C13H10Cl2N2PdS (P-1) by r2SCAN+rVV10 => volume 11 Å^3/atom
Ac2 O10 Ti3 Tl2 (I4/mmm, tetragonal) by r2SCAN+rVV10 => volume 14 Å^3/atom
Dy3Ni6Ga2 (Im-3m) by r²SCAN => volume 16 Å^3/atom
SrPtAgAl5 (Imm2) by r²SCAN => volume 19 Å^3/atom
Br1 Mo1 Se1 Te3 (P-1, triclinic) by r2SCAN+rVV10 => volume 29 Å^3/atom
Al11 S16 (P-4m2, tetragonal) by r²SCAN => volume 18 Å^3/atom
Li2MnAsO6 (C2) by r2SCAN+U => volume 10 Å^3/atom
Br3 Ca3 Sb1 (Pm-3m, cubic) by r2SCAN+rVV10 => volume 32 Å^3/atom
Rh1 S4 Sn1 (P2/m, monoclinic) by r2SCAN+rVV10 => volume 20 Å^3/atom
Co21Ge2B6 (Fm-3m) by r²SCAN => volume 10 Å^3/atom
clinopyroxene SrCoGe2O6 by r2SCAN+U => volume 13 Å^3/atom
As1 S2 Sc6 Te3 (C2/m, monoclinic) by r²SCAN => volume 22 Å^3/atom
Mg5InAl2 (I4/mcm) by r²SCAN => volume 22 Å^3/atom
Ag2 Sr1 Zn3 (P6/mmm, hexagonal) by r²SCAN => volume 20 Å^3/atom
Sn1 Y1 Zn2 (P4/mmm, tetragonal) by r²SCAN => volume 20 Å^3/atom
Ba3 Fe2 O9 Pd1 (P-3m1, trigonal) by r2SCAN+U => volume 13 Å^3/atom
Cu1 F6 La1 (R-3m, rhombohedral) by r²SCAN => volume 12 Å^3/atom
Sr2Cu (C2/m) by r²SCAN => volume 38 Å^3/atom
Ag6CuSe4 (I-42m) by r²SCAN => volume 20 Å^3/atom
Y2Ir2Zn (Immm) by r²SCAN => volume 20 Å^3/atom
RbTl2NpF8 (I-4m2) by r2SCAN+U => volume 19 Å^3/atom
Ag2 Mg1 S4 Sb1 (I-4, tetragonal) by r2SCAN+rVV10 => volume 24 Å^3/atom
Cs1 Se3 Si1 Tl1 (P-1, triclinic) by r2SCAN+rVV10 => volume 32 Å^3/atom
Co1 Ir5 V2 (Pbam, orthorhombic) by r²SCAN => volume 13 Å^3/atom
C10H18O10Sr (P-1) by r2SCAN+rVV10 => volume 9 Å^3/atom
Fr3 O3 Tc1 (P21/m, monoclinic) by r2SCAN+rVV10 => volume 28 Å^3/atom
Al4 Ga1 Pt3 Sr2 (P-4m2, tetragonal) by r²SCAN => volume 20 Å^3/atom
Ce1 Cu2 In1 (Fm-3m, cubic) by r²SCAN => volume 19 Å^3/atom; vs measured: volume = 19.57 Å³/atom (diffraction)
Ga1 Sn1 V1 (Pnma, orthorhombic) by r²SCAN => volume 19 Å^3/atom
Ba2 Si3 Sn1 Zn4 (P-4m2, tetragonal) by r²SCAN => volume 22 Å^3/atom
LiBaScTe3 (Cmcm) by r2SCAN+rVV10 => volume 30 Å^3/atom
Na2GaPaS5 (Cmc21) by r2SCAN+rVV10 => volume 24 Å^3/atom